Relaxed structures from a DFT study of vanadium (V, which isn't a vacancy) on Ge's site in GeSe (Pnma)

They can include metastable forms and reference structures, such as a clean host or a free molecule. Learned potentials proposed many of the starting structures, and made any amorphous part.

A periodic cell (Ge23Se24V, charge +3), relaxed in r2SCAN+rVV10 with forces of up to 0.22 eV/Å left:
48
Lattice="0 -3.7969 -9.0978 0 -11.3908 0 -10.9665 0 -4.5489" pbc="T T T"
Se -9.345 -12.493 -12.005
Se -9.256 -4.5 -11.942
Se -9.244 -8.502 -11.576
Ge -7.039 -12.385 -10.793
Ge -6.863 -8.562 -10.73
Ge -6.922 -4.612 -10.652
Ge -1.42 -12.335 -9.465
Ge -1.326 -8.602 -9.492
Ge -1.431 -4.74 -9.437
Se -7.459 -10.476 -9.13
Se -7.247 -6.627 -9.054
Se -7.683 -2.779 -9.138
Se -3.911 -12.353 -9.043
Se -3.805 -8.587 -9.011
Se -3.918 -4.806 -9.015
Ge -9.735 -6.645 -8.447
Ge -9.876 -10.431 -8.342
Ge -10.483 -3.092 -8.342
Ge -4.199 -2.872 -7.368
Ge -4.075 -10.474 -7.31
Ge -4.096 -6.72 -7.319
Se -1.57 -10.451 -6.786
Se -9.401 -4.793 -6.778
Se -1.695 -2.846 -6.813
Se -1.574 -6.656 -6.72
Se -9.309 -8.618 -6.586
Ge -6.915 -12.384 -6.456
Ge -6.783 -4.625 -6.471
Se -9.434 -12.1 -6.386
Ge -6.728 -8.324 -6.437
Ge -1.337 -4.703 -5.176
Ge -1.255 -12.336 -5.139
Ge -1.24 -8.593 -5.047
Se -6.714 -10.401 -4.75
Se -6.96 -6.52 -4.718
Se -6.989 -2.819 -4.691
V -8.986 -10.429 -4.601
Se -3.673 -12.368 -4.457
Se -3.685 -4.788 -4.47
Se -3.682 -8.592 -4.423
Ge -9.462 -6.525 -4.265
Ge -9.444 -2.861 -4.215
Ge -4.045 -10.494 -2.753
Ge -4.049 -6.705 -2.757
Ge -4.084 -2.895 -2.844
Se -1.635 -10.467 -2.057
Se -1.607 -6.668 -2.11
Se -1.633 -2.879 -2.076

A periodic cell (Ge23Se24V, charge +1, net moment 2 μB), relaxed in r2SCAN+rVV10:
48
Lattice="0 -3.7969 -9.0978 0 -11.3908 0 -10.9665 0 -4.5489" pbc="T T T"
Ge -9.711 -6.66 -13.09
V -10.227 -14.216 -12.831
Se -9.427 -12.256 -11.414
Se -9.282 -8.524 -11.433
Se -9.453 -4.772 -11.387
Ge -6.945 -12.294 -10.936
Ge -6.784 -8.488 -10.884
Ge -6.955 -4.649 -10.943
Ge -1.285 -8.569 -9.512
Se -7.095 -10.403 -9.207
Se -7.026 -6.568 -9.205
Se -7.124 -2.796 -9.24
Se -3.689 -12.408 -8.99
Se -3.774 -8.577 -9.008
Se -3.625 -4.77 -9.036
Ge -9.578 -10.404 -8.687
Ge -9.519 -6.607 -8.696
Ge -9.595 -2.853 -8.649
Ge -4.103 -6.663 -7.359
Ge -4.117 -10.492 -7.322
Ge -3.993 -2.92 -7.348
Se -9.303 -12.332 -7.015
Se -9.33 -8.497 -6.982
Se -9.256 -4.734 -6.971
Se -1.642 -10.429 -6.736
Se -1.648 -6.681 -6.727
Se -1.482 -2.858 -6.732
Ge -6.819 -4.683 -6.277
Ge -6.932 -12.232 -6.167
Ge -6.946 -8.591 -6.166
Ge -1.207 -12.282 -5.066
Ge -1.159 -4.817 -5.059
Ge -1.351 -8.555 -5.014
Se -3.734 -12.423 -4.557
Se -7.77 -10.435 -4.572
Se -7.188 -6.596 -4.604
Se -7.241 -2.811 -4.585
Se -3.849 -8.57 -4.514
Se -3.666 -4.786 -4.418
Ge -9.654 -6.597 -4.023
Ge -4.189 -10.531 -2.894
Ge -4.125 -6.698 -2.779
Ge -4.041 -2.87 -2.796
Se -1.711 -10.457 -2.318
Se -1.633 -6.696 -2.105
Se -1.555 -2.849 -2.132
Ge -1.28 -8.667 -0.588
Ge -1.205 -0.867 -0.619

A periodic cell (Ge23Se24V, charge -1, net moment 2 μB), relaxed in r2SCAN+rVV10 with forces of up to 0.10 eV/Å left:
48
Lattice="0 -3.7969 -9.0978 0 -11.3908 0 -10.9665 0 -4.5489" pbc="T T T"
Ge -9.682 -10.424 -13.068
Ge -9.693 -6.618 -13.054
V -10.368 -14.236 -12.72
Se -9.448 -12.276 -11.37
Se -9.266 -8.522 -11.416
Se -9.412 -4.782 -11.351
Ge -6.933 -12.311 -10.96
Ge -6.902 -4.657 -10.979
Ge -6.767 -8.478 -10.864
Se -7.077 -10.424 -9.22
Se -7.038 -6.556 -9.204
Se -7.078 -2.805 -9.24
Se -3.681 -8.566 -9.05
Se -3.522 -12.458 -9.031
Se -3.531 -4.723 -9.016
Ge -9.549 -10.403 -8.701
Ge -9.525 -6.597 -8.737
Ge -9.542 -2.824 -8.71
Ge -4.03 -10.517 -7.423
Ge -4.011 -6.67 -7.365
Ge -4.021 -2.887 -7.348
Se -9.299 -12.334 -7.043
Se -9.319 -8.488 -7.001
Se -9.275 -4.713 -7.002
Se -1.619 -10.458 -6.719
Se -1.604 -6.64 -6.645
Se -1.555 -2.911 -6.593
Ge -6.853 -4.695 -6.269
Ge -6.94 -12.163 -6.167
Ge -6.957 -8.627 -6.173
Ge -1.334 -12.321 -4.993
Ge -1.391 -8.558 -5.004
Ge -1.384 -4.845 -4.725
Se -3.85 -12.391 -4.555
Se -7.826 -10.422 -4.566
Se -7.227 -6.611 -4.602
Se -7.239 -2.787 -4.608
Se -3.903 -8.582 -4.545
Se -3.884 -4.772 -4.466
Ge -4.185 -10.499 -2.876
Ge -4.117 -6.716 -2.784
Ge -4.069 -2.862 -2.766
Se -1.65 -10.459 -2.419
Se -1.633 -6.693 -2.282
Se -1.585 -2.842 -2.254
Ge -1.221 -4.775 -0.661
Ge -1.102 -8.942 -0.526
Ge -1.122 -0.595 -0.523

A periodic cell (Ge23Se24V, charge -1, net moment 4 μB), relaxed in r2SCAN+rVV10:
48
Lattice="0 -3.7969 -9.0978 0 -11.3908 0 -10.9665 0 -4.5489" pbc="T T T"
Ge -9.72 -10.448 -13.062
Ge -9.701 -6.641 -13.027
V -10.399 -14.339 -12.737
Se -9.456 -12.317 -11.394
Se -9.295 -8.561 -11.407
Se -9.342 -4.847 -11.301
Ge -6.951 -12.352 -11.006
Ge -6.85 -4.737 -10.957
Ge -6.786 -8.533 -10.884
Se -7.079 -2.838 -9.274
Se -7.085 -10.462 -9.244
Se -7.024 -6.645 -9.176
Se -3.46 -12.357 -9.064
Se -3.69 -8.541 -9.008
Se -3.587 -4.729 -9.023
Ge -9.519 -6.63 -8.767
Ge -9.559 -10.459 -8.724
Ge -9.536 -2.878 -8.746
Ge -4.052 -10.516 -7.408
Ge -3.996 -2.803 -7.417
Ge -4.039 -6.64 -7.34
Se -9.302 -12.391 -7.068
Se -9.344 -8.537 -7.018
Se -9.288 -4.752 -7.03
Se -1.626 -10.397 -6.672
Se -1.62 -6.626 -6.616
Se -1.561 -2.874 -6.636
Ge -6.873 -4.743 -6.302
Ge -6.954 -12.205 -6.168
Ge -6.997 -8.676 -6.168
Ge -1.296 -12.287 -5.005
Ge -1.409 -8.528 -4.933
Ge -1.367 -4.817 -4.805
Se -7.846 -10.482 -4.561
Se -7.271 -6.645 -4.632
Se -7.265 -2.842 -4.635
Se -3.814 -12.346 -4.497
Se -3.904 -8.522 -4.489
Se -3.869 -4.665 -4.475
Ge -4.132 -10.434 -2.804
Ge -4.131 -6.605 -2.781
Ge -4.089 -2.796 -2.745
Se -1.617 -10.409 -2.337
Se -1.65 -6.566 -2.333
Se -1.551 -2.757 -2.176
Ge -1.232 -4.768 -0.602
Ge -1.18 -0.776 -0.62
Ge -0.907 -8.714 -0.52

A periodic cell (Ge23Se24V, charge -3), relaxed in r2SCAN+rVV10:
48
Lattice="0 -3.7969 -9.0978 0 -11.3908 0 -10.9665 0 -4.5489" pbc="T T T"
Ge -9.832 -10.433 -13.029
Ge -9.955 -6.558 -13.016
V -10.336 -14.233 -12.61
Se -9.31 -8.516 -11.4
Se -9.472 -12.253 -11.325
Se -9.438 -4.801 -11.298
Ge -6.904 -12.31 -11.057
Ge -6.879 -4.695 -11.091
Ge -6.795 -8.492 -10.945
Ge -0.888 -12.86 -9.398
Ge -0.842 -4.177 -9.429
Se -7.033 -10.434 -9.277
Se -7.005 -6.569 -9.267
Se -7.016 -2.822 -9.347
Se -3.67 -8.562 -9.022
Se -3.301 -4.668 -8.977
Se -3.351 -12.41 -8.931
Ge -9.529 -10.413 -8.811
Ge -9.504 -6.599 -8.846
Ge -9.478 -2.827 -8.802
Ge -3.903 -6.596 -7.371
Ge -3.948 -10.512 -7.344
Ge -3.853 -2.871 -7.267
Se -9.305 -12.35 -7.128
Se -9.322 -8.496 -7.09
Se -9.307 -4.728 -7.086
Se -1.568 -10.413 -6.593
Se -1.57 -6.639 -6.565
Se -1.407 -2.862 -6.468
Ge -6.924 -4.699 -6.285
Ge -7.017 -12.174 -6.15
Ge -7.039 -8.656 -6.156
Ge -1.352 -12.294 -4.837
Ge -1.427 -8.528 -4.84
Se -7.447 -2.802 -4.651
Se -7.356 -6.617 -4.632
Ge -1.412 -4.772 -4.575
Se -3.95 -4.75 -4.577
Se -3.872 -12.356 -4.536
Se -7.932 -10.436 -4.498
Se -3.95 -8.568 -4.541
Ge -4.117 -10.462 -2.755
Ge -4.182 -6.669 -2.846
Ge -4.109 -2.878 -2.816
Se -1.637 -10.406 -2.399
Se -1.653 -2.87 -2.377
Se -1.732 -6.701 -2.306
Ge -1.291 -4.773 -0.765

A periodic cell (Ge23Se24V, charge -2, net moment 3 μB), relaxed in r2SCAN+rVV10:
48
Lattice="0 -3.7969 -9.0978 0 -11.3908 0 -10.9665 0 -4.5489" pbc="T T T"
Ge -9.791 -10.421 -13.045
Ge -9.769 -6.626 -12.996
V -10.357 -14.331 -12.599
Se -9.453 -12.28 -11.365
Se -9.273 -8.541 -11.374
Se -9.334 -4.848 -11.251
Ge -6.933 -12.338 -10.997
Ge -6.762 -8.511 -10.871
Ge -6.834 -4.717 -10.94
Se -7.056 -2.817 -9.254
Se -7.056 -10.459 -9.235
Se -7.013 -6.618 -9.16
Se -3.408 -12.426 -9.062
Se -3.685 -8.556 -9.06
Se -3.462 -4.668 -9.024
Ge -9.517 -6.625 -8.776
Ge -9.538 -10.431 -8.733
Ge -9.53 -2.836 -8.74
Ge -3.99 -10.544 -7.456
Ge -3.934 -6.622 -7.379
Ge -3.987 -2.812 -7.374
Se -9.303 -12.355 -7.062
Se -9.33 -8.531 -7.013
Se -9.317 -4.729 -7.036
Se -1.593 -10.441 -6.695
Se -1.567 -6.627 -6.622
Se -1.554 -2.908 -6.537
Ge -6.904 -4.718 -6.282
Ge -6.963 -12.188 -6.141
Ge -6.992 -8.662 -6.146
Ge -1.334 -12.319 -4.956
Ge -1.419 -8.533 -4.98
Se -3.935 -8.594 -4.558
Se -7.311 -6.63 -4.626
Ge -1.439 -4.822 -4.58
Se -3.965 -4.75 -4.588
Se -7.302 -2.818 -4.611
Se -3.857 -12.342 -4.546
Se -7.862 -10.468 -4.52
Ge -4.205 -6.669 -2.878
Ge -4.098 -10.465 -2.815
Ge -4.122 -2.875 -2.841
Se -1.565 -10.396 -2.43
Se -1.746 -6.632 -2.415
Se -1.66 -2.865 -2.35
Ge -1.28 -4.781 -0.762
Ge -0.862 -8.89 -0.45
Ge -1.056 -0.398 -0.466

A periodic cell (Ge23Se24V, charge -2, net moment 5 μB), relaxed in r2SCAN+rVV10 with forces of up to 0.14 eV/Å left:
48
Lattice="0 -3.7969 -9.0978 0 -11.3908 0 -10.9665 0 -4.5489" pbc="T T T"
Ge -9.754 -10.43 -13.011
Ge -9.755 -6.589 -12.98
V -10.391 -14.25 -12.689
Se -9.306 -8.517 -11.381
Se -9.385 -12.251 -11.319
Se -9.336 -4.798 -11.283
Ge -6.888 -12.288 -10.936
Ge -6.774 -8.492 -10.868
Ge -6.835 -4.691 -10.941
Se -7.048 -10.4 -9.186
Se -7.018 -6.601 -9.171
Se -7.071 -2.803 -9.23
Se -3.438 -12.393 -9.067
Se -3.706 -8.583 -9.052
Se -3.409 -4.756 -9.002
Ge -9.556 -10.407 -8.75
Ge -9.527 -6.589 -8.791
Ge -9.551 -2.832 -8.75
Ge -4.01 -10.542 -7.423
Ge -3.993 -6.638 -7.375
Ge -3.931 -2.866 -7.415
Se -9.334 -12.337 -7.064
Se -9.339 -8.487 -7.029
Se -9.335 -4.717 -7.038
Se -1.604 -10.432 -6.663
Se -1.612 -6.687 -6.597
Se -1.528 -2.876 -6.581
Ge -6.916 -4.699 -6.302
Ge -6.979 -12.159 -6.158
Ge -6.996 -8.626 -6.161
Ge -1.332 -12.316 -4.954
Ge -1.433 -8.571 -4.907
Ge -1.435 -4.843 -4.701
Se -7.305 -6.599 -4.625
Se -3.972 -4.77 -4.636
Se -7.314 -2.794 -4.635
Se -3.851 -12.359 -4.516
Se -7.846 -10.427 -4.548
Se -3.941 -8.622 -4.487
Ge -4.211 -6.658 -2.872
Ge -4.152 -2.91 -2.868
Ge -4.07 -10.511 -2.732
Se -1.739 -6.653 -2.389
Se -1.685 -2.895 -2.383
Se -1.553 -10.448 -2.308
Ge -1.304 -4.778 -0.751
Ge -0.857 -0.807 -0.553
Ge -0.893 -8.735 -0.517

A periodic cell (Ge23Se24V, net moment 3 μB), relaxed in r2SCAN+rVV10 with forces of up to 0.16 eV/Å left:
48
Lattice="0 -3.7969 -9.0978 0 -11.3908 0 -10.9665 0 -4.5489" pbc="T T T"
Ge -9.659 -10.417 -13.099
Ge -9.701 -6.636 -13.072
V -10.332 -14.222 -12.809
Se -9.431 -12.254 -11.393
Se -9.285 -8.529 -11.434
Se -9.414 -4.796 -11.372
Ge -6.944 -12.313 -10.958
Ge -6.901 -4.678 -10.983
Ge -6.788 -8.501 -10.884
Ge -1.256 -8.555 -9.514
Se -7.117 -2.818 -9.257
Se -7.09 -10.419 -9.216
Se -7.028 -6.587 -9.21
Se -3.684 -12.396 -9.01
Se -3.756 -8.57 -9.009
Se -3.619 -4.763 -9.043
Ge -9.566 -10.407 -8.706
Ge -9.509 -6.611 -8.724
Ge -9.567 -2.859 -8.687
Ge -4.096 -6.657 -7.358
Ge -4.024 -2.907 -7.363
Ge -4.122 -10.489 -7.335
Se -9.307 -12.346 -7.043
Se -9.318 -8.504 -7.006
Se -9.253 -4.739 -6.994
Se -1.652 -10.434 -6.716
Se -1.642 -6.669 -6.717
Se -1.531 -2.865 -6.695
Ge -6.84 -4.696 -6.274
Ge -6.949 -12.205 -6.179
Ge -6.956 -8.615 -6.181
Ge -1.243 -12.293 -5.036
Ge -1.356 -8.551 -5.006
Ge -1.175 -4.817 -5.025
Se -7.779 -10.431 -4.585
Se -7.202 -6.607 -4.6
Se -7.246 -2.81 -4.602
Se -3.764 -12.421 -4.529
Se -3.853 -8.551 -4.507
Se -3.683 -4.776 -4.41
Ge -4.189 -10.509 -2.874
Ge -4.105 -6.688 -2.761
Ge -4.028 -2.871 -2.758
Se -1.692 -10.44 -2.325
Se -1.601 -6.688 -2.112
Se -1.526 -2.83 -2.127
Ge -1.254 -8.653 -0.58
Ge -1.186 -0.843 -0.615

A periodic cell (Ge23Se24V, charge +2, net moment 1 μB), relaxed in r2SCAN+rVV10 with forces of up to 0.17 eV/Å left:
48
Lattice="0 -3.7969 -9.0978 0 -11.3908 0 -10.9665 0 -4.5489" pbc="T T T"
Se -9.346 -12.422 -11.82
Se -9.358 -4.605 -11.774
Se -9.251 -8.522 -11.504
Ge -6.992 -12.36 -10.816
Ge -6.814 -8.523 -10.776
Ge -6.976 -4.601 -10.753
Ge -1.358 -12.376 -9.57
Ge -1.304 -8.616 -9.534
Ge -1.383 -4.738 -9.521
Se -7.264 -10.448 -9.138
Se -7.179 -6.577 -9.129
Se -7.575 -2.749 -9.137
Se -3.815 -12.393 -9.024
Se -3.785 -8.592 -8.996
Se -3.853 -4.816 -9.039
Ge -9.629 -6.635 -8.525
Ge -9.701 -10.427 -8.446
Ge -10.26 -2.969 -8.329
Ge -4.179 -2.917 -7.367
Ge -4.113 -10.504 -7.329
Ge -4.084 -6.702 -7.321
Se -1.626 -10.451 -6.775
Se -9.335 -4.784 -6.835
Se -1.697 -2.845 -6.82
Se -9.258 -8.602 -6.717
Se -1.58 -6.66 -6.738
Se -9.385 -12.131 -6.551
Ge -6.788 -4.615 -6.403
Ge -6.87 -12.311 -6.324
Ge -6.695 -8.421 -6.312
Ge -1.228 -4.7 -5.184
Ge -1.277 -12.345 -5.143
Ge -1.256 -8.576 -5.051
Se -7.026 -6.521 -4.688
Se -6.877 -10.378 -4.646
Se -7.084 -2.816 -4.649
Se -3.731 -12.38 -4.498
V -9.245 -10.407 -4.532
Se -3.732 -8.592 -4.466
Se -3.642 -4.792 -4.484
Ge -9.53 -6.566 -4.15
Ge -9.567 -2.871 -4.102
Ge -4.095 -2.899 -2.875
Ge -4.119 -10.502 -2.786
Ge -4.098 -6.699 -2.814
Se -1.661 -10.489 -2.153
Se -1.632 -6.686 -2.145
Se -1.631 -2.887 -2.114

A periodic cell (Ge23Se24V, charge +2, net moment 1 μB), relaxed in r2SCAN+rVV10 with forces of up to 0.16 eV/Å left:
48
Lattice="0 -3.7969 -9.0978 0 -11.3908 0 -10.9665 0 -4.5489" pbc="T T T"
Se -9.416 -12.396 -11.841
Se -9.44 -4.582 -11.838
Se -9.34 -8.493 -11.566
Ge -7.056 -12.304 -10.924
Ge -6.906 -8.49 -10.878
Ge -7.056 -4.63 -10.853
Ge -1.406 -12.388 -9.588
Ge -1.382 -8.599 -9.577
Ge -1.463 -4.79 -9.538
Se -7.336 -10.413 -9.238
Se -7.267 -6.569 -9.201
Se -7.505 -2.743 -9.206
Se -3.878 -12.402 -9.082
Se -3.87 -8.615 -9.065
Se -3.952 -4.819 -9.081
Ge -9.753 -10.416 -8.503
Ge -9.724 -6.581 -8.548
Ge -9.975 -2.834 -8.406
Ge -4.209 -10.516 -7.391
Ge -4.211 -6.726 -7.385
Ge -4.274 -2.911 -7.419
Se -9.316 -4.733 -6.871
Se -1.795 -2.866 -6.852
Se -1.721 -10.468 -6.842
Se -1.711 -6.665 -6.815
Se -9.32 -12.168 -6.675
Se -9.307 -8.604 -6.75
Ge -6.788 -12.322 -6.365
Ge -6.775 -4.645 -6.369
Ge -6.745 -8.427 -6.33
Ge -1.317 -12.366 -5.202
Ge -1.306 -8.579 -5.15
Ge -1.301 -4.736 -5.212
Se -6.933 -10.401 -4.699
Se -7.079 -6.542 -4.681
Se -7.113 -2.798 -4.674
V -9.337 -10.37 -4.596
Se -3.751 -12.39 -4.498
Se -3.75 -8.609 -4.477
Se -3.723 -4.801 -4.494
Ge -9.598 -6.556 -4.2
Ge -9.622 -2.846 -4.184
Ge -4.136 -2.902 -2.86
Ge -4.118 -10.513 -2.798
Ge -4.119 -6.711 -2.829
Se -1.667 -10.503 -2.17
Se -1.654 -6.703 -2.17
Se -1.687 -2.893 -2.151

A periodic cell (Ge23Se24V, charge +1, net moment 2 μB), relaxed in r2SCAN+rVV10 with forces of up to 0.14 eV/Å left:
48
Lattice="0 -3.7969 -9.0978 0 -11.3908 0 -10.9665 0 -4.5489" pbc="T T T"
V -10.206 -14.159 -12.902
Se -9.414 -12.215 -11.456
Se -9.269 -8.488 -11.451
Se -9.465 -4.734 -11.429
Ge -6.94 -12.263 -10.907
Ge -6.959 -4.636 -10.901
Ge -6.787 -8.467 -10.846
Ge -1.332 -8.591 -9.482
Se -7.135 -10.38 -9.177
Se -7.067 -6.555 -9.164
Se -7.183 -2.767 -9.214
Se -3.721 -12.436 -8.958
Se -3.818 -8.598 -8.995
Se -3.67 -4.79 -9.022
Ge -9.616 -10.387 -8.64
Ge -9.55 -6.582 -8.634
Ge -9.643 -2.822 -8.596
Ge -4.115 -10.51 -7.288
Ge -4.103 -6.68 -7.334
Ge -3.969 -2.955 -7.305
Se -9.323 -12.302 -6.962
Se -9.358 -8.489 -6.924
Se -9.255 -4.708 -6.929
Se -1.615 -10.447 -6.78
Se -1.62 -6.705 -6.778
Se -1.427 -2.865 -6.777
Ge -6.795 -4.653 -6.286
Ge -6.918 -12.204 -6.178
Ge -6.934 -8.576 -6.168
Ge -1.11 -12.296 -5.117
Ge -1.297 -8.571 -5.066
Ge -1.008 -4.841 -5.144
Se -3.658 -12.439 -4.584
Se -7.7 -10.415 -4.556
Se -7.132 -6.569 -4.608
Se -7.189 -2.783 -4.583
Se -3.802 -8.586 -4.539
Se -3.561 -4.81 -4.433
Ge -9.606 -6.548 -4.06
Ge -9.666 -2.839 -4.031
Ge -4.182 -10.552 -2.937
Ge -4.121 -6.706 -2.822
Ge -4.032 -2.894 -2.849
Se -1.727 -10.475 -2.287
Se -1.651 -6.723 -2.075
Se -1.579 -2.876 -2.117
Ge -1.324 -8.689 -0.563
Ge -1.252 -0.907 -0.592

A periodic cell (Ge23Se24V, charge +1, net moment 2 μB), relaxed in r2SCAN+rVV10 with forces of up to 0.13 eV/Å left:
48
Lattice="0 -3.7969 -9.0978 0 -11.3908 0 -10.9665 0 -4.5489" pbc="T T T"
Ge -9.723 -10.423 -13.063
Ge -9.763 -6.656 -13.048
V -10.248 -14.243 -12.769
Se -9.428 -12.279 -11.36
Se -9.313 -8.535 -11.402
Se -9.432 -4.783 -11.342
Ge -6.936 -12.306 -10.963
Ge -6.931 -4.661 -10.975
Ge -6.797 -8.486 -10.927
Ge -1.221 -8.555 -9.55
Se -7.074 -2.814 -9.259
Se -7.062 -10.4 -9.24
Se -6.996 -6.568 -9.234
Se -3.594 -4.766 -9.056
Se -3.656 -12.394 -9.024
Se -3.718 -8.572 -9.024
Ge -9.542 -10.409 -8.726
Ge -9.487 -6.617 -8.726
Ge -9.54 -2.854 -8.693
Ge -4.111 -10.488 -7.36
Ge -4.089 -6.662 -7.386
Ge -4.001 -2.907 -7.387
Se -9.289 -12.336 -7.054
Se -9.308 -8.504 -7.022
Se -9.252 -4.737 -7.008
Se -1.657 -10.426 -6.696
Se -1.652 -6.667 -6.696
Se -1.517 -2.855 -6.704
Ge -6.941 -12.238 -6.159
Ge -6.954 -8.59 -6.151
Ge -6.842 -4.699 -6.247
Ge -1.281 -12.285 -5.016
Ge -1.372 -8.546 -4.982
Ge -1.227 -4.799 -5.016
Se -7.811 -10.438 -4.581
Se -7.254 -6.606 -4.583
Se -7.292 -2.817 -4.583
Se -3.785 -12.415 -4.529
Se -3.865 -8.558 -4.493
Se -3.718 -4.778 -4.417
Ge -4.18 -10.512 -2.856
Ge -4.109 -6.692 -2.751
Ge -4.042 -2.872 -2.765
Se -1.683 -10.453 -2.335
Se -1.53 -2.835 -2.16
Se -1.599 -6.684 -2.139
Ge -1.234 -8.648 -0.607
Ge -1.167 -0.863 -0.633

A periodic cell (Ge23Se24V, charge +1, net moment 2 μB), relaxed in r2SCAN+rVV10:
48
Lattice="0 -3.7969 -9.0978 0 -11.3908 0 -10.9665 0 -4.5489" pbc="T T T"
Se -9.386 -12.452 -11.802
Se -9.383 -4.615 -11.701
Se -9.278 -8.53 -11.485
Ge -7.013 -12.353 -10.875
Ge -6.832 -8.503 -10.82
Ge -6.96 -4.638 -10.8
Ge -1.356 -12.375 -9.582
Ge -1.323 -8.578 -9.543
Ge -1.396 -4.751 -9.544
Se -7.248 -10.444 -9.186
Se -7.188 -6.576 -9.149
Se -7.443 -2.752 -9.128
Se -3.821 -12.389 -9.047
Se -3.814 -8.586 -9.018
Se -3.864 -4.793 -9.03
Ge -9.67 -10.409 -8.49
Ge -9.645 -6.623 -8.528
Ge -9.918 -2.879 -8.385
Ge -4.125 -10.502 -7.359
Ge -4.183 -2.89 -7.358
Ge -4.125 -6.705 -7.334
Se -1.648 -10.469 -6.772
Se -1.624 -6.664 -6.753
Se -9.292 -4.76 -6.84
Se -1.708 -2.857 -6.778
Se -9.262 -8.6 -6.745
Se -9.321 -12.139 -6.624
Ge -6.803 -12.303 -6.268
Ge -6.687 -8.439 -6.327
Ge -6.754 -4.657 -6.315
Ge -1.304 -12.358 -5.111
Ge -1.292 -8.573 -5.077
Ge -1.253 -4.731 -5.135
Se -6.916 -10.358 -4.643
Se -7.054 -6.571 -4.639
Se -7.091 -2.803 -4.599
Se -3.761 -12.391 -4.482
V -9.314 -10.438 -4.53
Se -3.749 -8.598 -4.468
Se -3.686 -4.793 -4.463
Ge -9.563 -6.583 -4.142
Ge -9.603 -2.852 -4.079
Ge -4.127 -10.508 -2.787
Ge -4.091 -6.703 -2.797
Ge -4.097 -2.904 -2.816
Se -1.663 -10.483 -2.176
Se -1.622 -6.674 -2.151
Se -1.63 -2.866 -2.124

A periodic cell (Ge47Se48V, net moment 3 μB), relaxed in r2SCAN+rVV10:
96
Lattice="-10.9665 0 9.0978 10.9665 0 9.0978 0 11.3908 9.0978" pbc="T T T"
Se -1.57 0.941 2.363
Ge -1.344 2.912 4.044
Se 3.798 0.945 4.437
Ge 1.319 0.949 5.035
Ge 1.316 4.763 5.042
Ge -4.172 0.938 6.25
Se 1.578 2.849 6.738
Se 1.584 6.662 6.747
Se -1.675 0.94 6.84
Se -1.671 4.755 6.859
Ge 4.069 2.861 7.284
Ge -1.429 2.838 8.546
Ge -1.387 6.647 8.572
Se 3.854 0.947 8.991
Se 3.833 4.749 9
Se -7.733 0.947 9.089
Se -3.944 2.83 9.096
Se 7.199 2.812 9.116
Se -3.898 6.654 9.089
Ge 1.355 0.945 9.563
Ge 1.337 4.735 9.578
Ge 1.286 8.533 9.646
V -10.337 0.951 9.95
Ge -4.187 0.937 10.809
Ge 6.881 0.941 10.803
Ge -4.2 4.745 10.788
Ge 6.814 4.724 10.798
Ge -4.152 8.543 10.802
Se -1.68 0.939 11.347
Se 1.6 2.836 11.274
Se -1.688 4.734 11.345
Se 1.591 6.606 11.296
Se -9.503 2.912 11.384
Se -1.664 8.51 11.394
Se 1.464 10.38 11.382
Ge -6.994 2.834 11.805
Ge 3.975 10.451 11.804
Ge 4.095 2.845 11.86
Ge -6.884 6.649 11.872
Ge 4.091 6.641 11.873
Ge -1.402 2.838 13.042
Ge -1.371 6.6 13.071
Ge -1.342 10.358 13.14
Se 3.835 0.945 13.556
Se 7.104 2.845 13.649
Se -3.911 2.854 13.6
Se -7.16 4.746 13.554
Se 3.831 4.731 13.566
Se 3.81 8.54 13.557
Se -7.145 8.552 13.569
Se -3.861 10.426 13.647
Se -3.871 6.606 13.686
Se 7.095 6.663 13.688
Ge 1.331 0.944 14.079
Ge 1.323 4.754 14.095
Ge 1.315 8.523 14.135
Ge -4.259 0.938 15.26
Ge -4.149 4.696 15.368
Ge 6.802 4.741 15.363
Ge -4.166 8.528 15.359
Ge 6.818 8.568 15.37
Se -1.735 0.937 15.799
Se 1.549 2.853 15.767
Se 1.584 6.624 15.84
Se 1.58 10.436 15.833
Se -1.617 4.683 15.966
Se -1.669 8.511 15.952
Se 9.348 8.588 15.974
Ge 4.065 6.596 16.418
Ge -6.901 6.689 16.421
Ge 4.07 10.426 16.382
Ge 3.977 2.726 16.544
Ge -6.988 10.559 16.545
Ge -1.311 2.726 17.538
Ge 9.656 10.545 17.547
Ge -1.43 10.43 17.64
Ge -1.388 6.621 17.667
Se 3.83 8.533 18.096
Se 3.774 4.718 18.151
Se -3.898 6.615 18.184
Se -7.19 8.564 18.152
Se -3.943 10.44 18.192
Se 7.201 10.456 18.217
Ge 1.282 4.748 18.736
Ge 1.333 8.549 18.669
Ge -4.201 8.523 19.883
Se 1.586 6.676 20.389
Se -1.689 8.532 20.44
Se 1.6 10.444 20.368
Se -1.665 4.755 20.49
Ge 4.093 10.437 20.958
Ge -1.402 10.428 22.135
Ge -1.372 6.664 22.166
Se -3.911 10.413 22.701
Ge 1.311 8.531 23.2
Se 1.549 10.428 24.872
